We ran WC on SnSi3C2Ge2 (P3m1) and found that its N(E) within ~0.4 eV of EF is 0.122 states/eV per atom.

When Zn substituting for Si (Zn_Si) in VSi2 (#153) (sublattice concentration 1/18) is calculated with SevenNet-l3i5 (machine-learned potential), the ΔE_sub is 1.02 eV.

When Pt substituting for Fe (Pt_Fe) in CaMnFeSi2 (#119) (sublattice concentration 1/5) is calculated with GGA-PBEsol, the ΔE_sub is -1.46 eV.

When Ag substituting for Cu (Ag_Cu) in GeCu2O4 (#15) (sublattice concentration 1/8) is calculated with r²SCAN+rVV10, the net μ_spin per cell is 2 μ_B and the maximum atom-resolved spin moment is 0.688 μ_B.

When Hf2Al (#140) is calculated with r²SCAN+SOC, the N(E) within ~0.4 eV of EF is 0.962 states/eV per atom.

When PbSe2 (#140) is calculated with r²SCAN, the lattice constant a is 6.478 angstrom and the unit-cell parameter c is 7.799 angstrom. In experiments on PbSe2 (I4/mcm), a = 6.427, c = 7.703 Å (powder X-ray diffraction).

When Be substituting for B (6-fold site) in alpha-B (R-3m) (2.08% Be) is calculated with r²SCAN, the theoretical largest gap near EF is 0.875 eV and the theoretical electronic gap between occupied and empty levels is 0.229 eV. When undoped B (phase not stated) is measured, the band gap is 1.5 eV (approximate).

When a (100)-oriented Nb3Rh7 surface (#12) (6.9 Å thick layer) is calculated with DFT-LDA (remark: doubtful: it includes the strain energy of another functional's geometry), the surface energy σ is 2.76 J/m^2.

When CaC6 (#194) is calculated with r²SCAN, the lattice constant a is 4.326 angstrom and the unit-cell parameter c is 8.976 angstrom.

We ran GGA-PBEsol on a neutral Ag-on-Sr antisite (4-fold site) in Sr3Ag2 (R-3) (30-atom cell, Ag-rich) and found that its formation energy E_f is 0.74 eV.

When Nb6Mo6Pb2SiGe (#146) is calculated with r²SCAN, the density is 10.12 g/cc, the mean distance to the closest neighbouring atom is 2.578 angstrom, the lattice constant a is 7.253 angstrom, the unit-cell parameter c is 17.80 angstrom, the average distance from Ge to its 12 nearest neighbors is 2.867 angstrom and the average distance from Si to its 12 nearest neighbors is 2.835 angstrom.

When a neutral Cu monovacancy (V_Cu) (4-fold site) in Sr2Cu6As5 (#139) (26-atom cell, μi = μi(pure element)) is calculated with PET-MAD-S 1.6 (machine-learned potential), the formation energy E_f is 0.05 eV.

When Bi substituting for As in Sc4Sb2AsTe (P2/m) (1 in 4) is calculated with SevenNet-l3i5 (machine-learned potential), the ΔE_sub is 1.24 eV.

We ran r²SCAN+rVV10 on GeTiSe3 (#148) and found that its mean atomic volume is 22.8 Å3/atom.

We ran r²SCAN on neutral antisite Si on the Sn sublattice (Si_Sn) in SnSi5 (#36) (supercell size: 36 atoms, chemical potential limit: Si-rich) and found that its formation energy E_f is 0.73 eV.

When Ga substituting for Sn (Ga_Sn) in RbSn2Cl5 (#140) (25% Ga doping) is calculated with r²SCANh, the theoretical electronic gap between occupied and empty levels is 1.939 eV, the net μ_spin per cell is 1 μ_B and the maximum atom-resolved spin moment is 0.407 μ_B.

We ran PET-OMAD-S (machine-learned potential) on Sc4Li2Al3Ga (#38) and found that its ΔHf is -0.28 eV atom⁻¹.

We ran r²SCAN on YRuAl11 (C2/m) and found that its lattice constant a is 5.197 angstrom, its b is 12.61 angstrom and its unit-cell parameter c is 7.035 angstrom.

We ran GGA-PBEsol on a neutral Ni monovacancy (V_Ni) (site 1 of 3) in ScNi7 (#187) (supercell size: 24 atoms, chemical potential limit: Sc-rich) and found that its formation energy E_f is 2.13 eV.

We ran HSEsol on a (110)-oriented ZrTi2Nb2N5 surface (#107) (8.7 Å thick layer) (remark: doubtful: it includes the strain energy of another functional's geometry) and found that its surface energy σ is 1.49 J/m^2.

We ran r²SCAN on Cd5HgSe3Te3 (#156) and found that its lattice constant a is 4.496 angstrom and its unit-cell parameter c is 22.04 angstrom.

We ran HSE06+D3 on an atomically thin sheet of ZrSnS4 (#8) (4 layers thick) and found that its electron affinity χ is 6.06 eV.

We ran PBEsol+DMFT on TiTa4C4 (#87) (remark: doubtful: differences from other cells or methods may come from unequal k-meshes, smearings or other settings) and found that its largest instantaneous d-shell magnetic moment is 1.553 μ_B and its quasiparticle mass enhancement is 1.085.

We ran r²SCAN+SOC on a (11-20)-oriented Ti4InGeC2 surface (#187) (6.2 Å thick layer) and found that its work function is 3.38 eV.

We ran HISS on an atomically thin sheet of Hf3VS2Se6 (#8) (1 layer thick) and found that its maximum atom-resolved spin moment is 1.195 μ_B.

When a (110)-oriented Hf4C3N surface (#123) (9.2 Å thick layer) is calculated with HSE, the N(E) within ~0.2 eV of EF is 0.131 states/eV per atom.

When P substituting for S (P_S) (site 4 of 5) in Zr2Sn2S5Se3 (#156) (sublattice concentration 1/20) is calculated with optB86b-vdW, the theoretical largest gap near EF is 0.409 eV and the theoretical electronic gap between occupied and empty levels is 0.000 eV.

We ran DFT-LDA on a (100)-oriented Pd4Ge surface (#65) (8.0 Å thick layer) (remark: doubtful: it includes the strain energy of another functional's geometry) and found that its surface energy σ is 1.64 J/m^2.

When a (110)-oriented CoFe surface (#221) (9.9 Å thick layer) is calculated with GGA-PBEsol, the work function is 4.97 eV.

We ran r²SCAN on a (10-11)-oriented BaCaBiBr surface (#166) (4.5 Å thick layer) and found that its ionization energy is 4.41 eV.

We ran r²SCAN on a (110)-oriented TaMn2Si surface (#225) (6.2 Å thick layer) (remark: doubtful: it includes the strain energy of another functional's geometry) and found that its surface energy σ is 2.17 J/m^2.

When a neutral B monovacancy (V_B) in BaIr2B2 (#139) (25-atom cell, μi = μi(pure element)) is calculated with BLYP (remark: doubtful: it includes the strain energy of another functional's geometry), the formation energy E_f is 1.62 eV.